Simulation summary

According to r2SCAN+rVV10, TlYSe2 (space group #166) has an atomic volume of 28.6 Å³ per atom. According to r²SCAN, BaAlF5 (space group Immm) has an atomic volume of 13.3 Å³ per atom. Experimentally, BaAlF5 (P212121) has a volume of 13.55 Å³/atom (diffraction). At the optB86b-vdW level, ScSbO3 (space group #148) shows an atomic volume of 16.1 Å³ per atom. At the GGA-PBE level, Ca2Ni5B2 (space group #166) shows an atomic volume of 12.8 Å³ per atom. According to r²SCAN, ScMgNi4 (space group F-43m) has an atomic volume of 13.0 Å³ per atom. According to GGA-PBE, Ba2LaMoO6 (space group #225) has an atomic volume of 16.3 Å³ per atom. At the r²SCAN level, Li2PdBr4 (space group I4/m) shows an atomic volume of 26.0 Å³ per atom. According to r²SCAN, CrB-type LuGa has an atomic volume of 22.0 Å³ per atom. According to r²SCAN, CuScW2O8 (space group #12) has an atomic volume of 24.5 Å³ per atom. At the r2SCAN+rVV10 level, Rb4Cu4Br8Cl3 (space group #65) shows an atomic volume of 26.6 Å³ per atom. At the r²SCAN level, PbSnO3 (space group #74) shows an atomic volume of 13.5 Å³ per atom. Experiment gives PbSnO3 (Fd-3m) a volume of 15.39 Å³/atom (diffraction). At the r²SCAN level, TaNi2 (space group #227) shows an atomic volume of 12.7 Å³ per atom. In experiments on TaNi2 (I4/mmm), the volume is 13.11 Å³/atom (diffraction). At the r²SCAN level, RbTlPbO2 (space group P21/c) shows an atomic volume of 22.6 Å³ per atom. At the r²SCAN level, TiVN2 (space group #166) (spin-restricted) shows an atomic volume of 9.0 Å³ per atom. At the GGA-PBEsol level, Ca2PaSi6 (space group #164) shows an atomic volume of 21.1 Å³ per atom. At the r²SCAN level, NpOs2Al (space group Fm-3m) shows an atomic volume of 16.7 Å³ per atom. According to r²SCAN, Ni2ZnB (space group #12) has an atomic volume of 9.9 Å³ per atom. At the HSE level, CaSm2BeO5 (space group #26) shows an atomic volume of 11.8 Å³ per atom. According to r2SCAN+U, Li2NiCl4 (space group #65) has an atomic volume of 18.7 Å³ per atom. At the r2SCAN+U level, LiNiRuO4 (space group #10) shows an atomic volume of 10.7 Å³ per atom. According to r2SCAN+rVV10, NiAl2Cl8 (space group #12) has an atomic volume of 24.6 Å³ per atom. At the r2SCAN+rVV10 level, Ir2SiS3 (space group P21) shows an atomic volume of 15.3 Å³ per atom. According to r2SCAN+rVV10, CsCl-type CsBr (space group #221) has an atomic volume of 38.7 Å³ per atom. At the r²SCAN level, KCuHfS3 (space group Cmcm) shows an atomic volume of 21.3 Å³ per atom.